Simulation summary

Crystal; Symmetry; Theory; Result; lab value
SrMgC; Pnma; r2SCAN+rVV10; ΔEf 0.31 eV per atom; -
AcTh2N3; No. 71; PBEsol; "theoretical density 11.36 g/cc; N(EF) 0.35 per eV per atom"; -
HfZrSi2; No. 38; phonons alone in PBEsol, at 300 K; electron mean free path λ (300 K) 20.3 nm; -
Mo6Be2C7; No. 160; r2SCAN; ΔEf -0.18 eV per atom; -
Ba2LaSb2; No. 164; r2SCAN+rVV10; ΔEf -1.15 eV per atom; -
NaBiTi2O6; No. 25; r2SCAN; computed band gap 3.15 eV; Bi0.5Na0.5TiO3 (rhombohedral perovskite, R3c): band gap = 3.3 eV
cubic Zr2C; Fd-3m; r2SCAN, from the optical spectrum; intraband plasma frequency 2.89 eV; -
AlNbN2; No. 194; r2SCAN; "theoretical density 6.50 g/cc; cohesive energy of the solid 6.29 eV per atom"; -